First-principles data

As measured, AlIr (Pm-3m) has a density of 13.709 g/cm³ (X-ray) and a = 2.983 Å (powder). CsCl-type AlIr was studied in DFT-PBE, where its mass density equals 13.24 g cm⁻³, its mean nearest-neighbour distance equals 2.614 Å, its a-axis length equals 3.018 Å and its Ir-site bond length averaged over the 8 nearest neighbours equals 2.614 Å.

Experimentally, HgTe (coloradoite, F-43m) has a density of 8.07 g/cm³ (natural mineral, specific gravity). Within DFT-r2SCAN, rock-salt mercury(II) telluride is found to have a mass density of 9.615 g cm⁻³, a mean nearest-neighbour distance of 3.049 Å, an a-axis length of 6.098 Å and a shortest Hg nearest-neighbor distance of 3.049 Å.

Within DFT-PBEsol, Cu2SnO4 (space group Pbam) is found to have a mass density of 6.658 g cm⁻³, a mean nearest-neighbour distance of 2.023 Å, an a-axis length of 4.981 Å, a cell length b of 9.925 Å, a c-axis length of 3.126 Å and a Cu-site bond length averaged over the 6 nearest neighbours of 2.120 Å.

SnSiPAs (space group No. 160) was studied in rev-vdW-DF2, where its mass density equals 4.621 g cm⁻³, its mean nearest-neighbour distance equals 2.406 Å, its a-axis length equals 3.393 Å, its c-axis length equals 27.33 Å and its d_avg (Sn site to first-shell neighbours) equals 2.768 Å.

When unstrained Ta (Im-3m) is measured, the density is 16.6 g/cm³ (bulk). Ta (space group Im-3m) (+1.6% uniaxial strain along [110]) was studied in DFT-r2SCAN, where its mass density equals 16.51 g cm⁻³, its mean nearest-neighbour distance equals 2.851 Å, its shortest Ta–X distance (X in the first shell) equals 2.851 Å, its first-shell Ta bond distance (max.) equals 2.890 Å and its mean ε_trans equals -0.514 %.

Al4AgPtRu2 (space group No. 166) was studied in DFT-PBE, where its mass density equals 8.895 g cm⁻³, its mean nearest-neighbour distance equals 2.613 Å, its a-axis length equals 4.323 Å, its c-axis length equals 21.21 Å and its Pt-site bond length averaged over the 8 nearest neighbours equals 2.629 Å.

Within DFT-PBE, AsPS4 (space group No. 82) is found to have a mass density of 2.454 g cm⁻³, a mean nearest-neighbour distance of 2.140 Å, an a-axis length of 5.970 Å, a c-axis length of 8.890 Å and an As-site bond length averaged over the 4 nearest neighbours of 2.519 Å.

Within DFT-PBEsol, VTeF2 (space group No. 123) (remark: not the ground state) is found to have a mass density of 4.698 g cm⁻³, a mean nearest-neighbour distance of 2.087 Å, an a-axis length of 3.790 Å, a c-axis length of 5.329 Å and a V-site bond length averaged over the 4 nearest neighbours of 1.895 Å.

SrSc2ZrO6 (space group R32) was studied in DFT-PBEsol, where its mass density equals 4.831 g cm⁻³, its mean nearest-neighbour distance equals 2.043 Å, its a-axis length equals 5.626 Å, its c-axis length equals 13.72 Å and its Sc-site bond length averaged over the 6 nearest neighbours equals 2.090 Å.

MoTaSe3Te (space group No. 156) was studied in PBE+D3(BJ), where its mass density equals 8.276 g cm⁻³, its mean nearest-neighbour distance equals 2.592 Å, its a-axis length equals 3.405 Å, its c-axis length equals 12.82 Å and its Ta-site bond length averaged over the 6 nearest neighbours equals 2.591 Å.

GeInSbS4 (space group No. 160) was studied in rVV10, where its mass density equals 4.413 g cm⁻³, its mean nearest-neighbour distance equals 2.636 Å, its a-axis length equals 3.894 Å, its c-axis length equals 37.61 Å and its In-site bond length averaged over the 6 nearest neighbours equals 2.702 Å.

Within DFT-PBEsol, Nb2TaP3 (space group No. 38) is found to have a mass density of 8.184 g cm⁻³, a mean nearest-neighbour distance of 2.521 Å, an a-axis length of 3.320 Å, a cell length b of 3.287 Å, a c-axis length of 17.09 Å and a P-site bond length averaged over the 6 nearest neighbours of 2.522 Å.

Within DFT-PBEsol, MoAs2 (molybdenum diarsenide) (space group No. 205) is found to have a mass density of 6.894 g cm⁻³, a mean nearest-neighbour distance of 2.532 Å, an a-axis length of 6.187 Å and a shortest Mo nearest-neighbor distance of 2.581 Å.

In the lab, YAlO3 (perovskite, Pnma) shows a density of 5.35 g/cm³ (from unit-cell volume). YAlO3 (yttrium monoaluminate) (space group No. 160) was studied in PBE+D3(BJ), where its mass density equals 4.325 g cm⁻³, its mean nearest-neighbour distance equals 2.066 Å, its a-axis length equals 3.379 Å, its c-axis length equals 19.09 Å and its Y-site bond length averaged over the 4 nearest neighbours equals 2.068 Å.

HfTa6C7 (space group No. 71) was studied in DFT-r2SCAN, where its mass density equals 14.19 g cm⁻³, its mean nearest-neighbour distance equals 2.233 Å, its a-axis length equals 3.170 Å, its cell length b equals 4.488 Å, its c-axis length equals 22.18 Å and its Hf-site bond length averaged over the 6 nearest neighbours equals 2.265 Å.

Within rev-vdW-DF2, PtTeSe (space group No. 156) is found to have a mass density of 9.840 g cm⁻³, a mean nearest-neighbour distance of 2.625 Å, an a-axis length of 3.942 Å, a c-axis length of 5.037 Å and a Pt-site bond length averaged over the 6 nearest neighbours of 2.636 Å.

SnMg8SiGe2 (space group No. 139) was studied in DFT (LDA), where its mass density equals 3.116 g cm⁻³, its mean nearest-neighbour distance equals 2.737 Å, its a-axis length equals 6.381 Å, its c-axis length equals 12.73 Å and its Mg-site bond length averaged over the 10 nearest neighbours equals 3.018 Å.

Measurements on NbSe2 (P-3m1) find a = 3.53, c = 6.29 Å (CdI2 type, listed with 1050 C). Measurements on NbSe2 (P63/mmc) find a density of 6.3 g/cm³. Within PBE+D3(BJ), 1T-NbSe2 (space group P-3m1) is found to have a mass density of 6.706 g cm⁻³, a mean nearest-neighbour distance of 2.597 Å, an a-axis length of 3.427 Å, a c-axis length of 6.106 Å and a Se-site bond length averaged over the 3 nearest neighbours of 2.597 Å.

Experimentally, Bi (Cmce) has a = 4.53, c = 4.87 Å (film, 1 layer, 295 K, STM, on the paper's own axes). Experimentally, Bi (rhombohedral, R-3m) has a density of 9.8 g/cm³ (298 K). Within DFT-PBE, elemental bismuth-IV is found to have a mass density of 10.64 g cm⁻³, a mean nearest-neighbour distance of 3.322 Å, an a-axis length of 11.56 Å, a cell length b of 6.800 Å, a c-axis length of 6.635 Å and a shortest Bi nearest-neighbor distance of 3.297 Å.

Measurements on Cu2Al3 (P-3m1) find a = 4.106, c = 5.094 Å (powder). Cu2Al3 (space group No. 164) was studied in DFT-PBEsol, where its mass density equals 4.758 g cm⁻³, its mean nearest-neighbour distance equals 2.458 Å, its a-axis length equals 4.100 Å, its c-axis length equals 4.988 Å and its Cu-site bond length averaged over the 11 nearest neighbours equals 2.606 Å.

Within r2SCAN+D3(BJ), As2AlB3N6 (space group P3m1) is found to have a mass density of 3.797 g cm⁻³, a mean nearest-neighbour distance of 1.756 Å, an a-axis length of 2.647 Å, a c-axis length of 21.14 Å and a d_avg (As site to first-shell neighbours) of 2.145 Å.

PtNiSr (space group No. 74) was studied in DFT-PBEsol, where its mass density equals 10.60 g cm⁻³, its mean nearest-neighbour distance equals 2.786 Å, its a-axis length equals 5.269 Å, its cell length b equals 5.469 Å, its c-axis length equals 7.427 Å and its Ni-site bond length averaged over the 6 nearest neighbours equals 2.648 Å.

Bi2RbKF8 (space group No. 10) was studied in DFT-PBEsol, where its mass density equals 5.453 g cm⁻³, its mean nearest-neighbour distance equals 2.381 Å, its a-axis length equals 7.185 Å, its cell length b equals 4.144 Å, its c-axis length equals 7.499 Å and its interaxial angle β in the conventional cell equals 108.7 deg.

Within DFT-r2SCAN, MoTaCSi (space group No. 160) is found to have a mass density of 9.707 g cm⁻³, a mean nearest-neighbour distance of 2.275 Å, an a-axis length of 3.106 Å, a c-axis length of 19.47 Å and a Ta-site bond length averaged over the 3 nearest neighbours of 2.167 Å.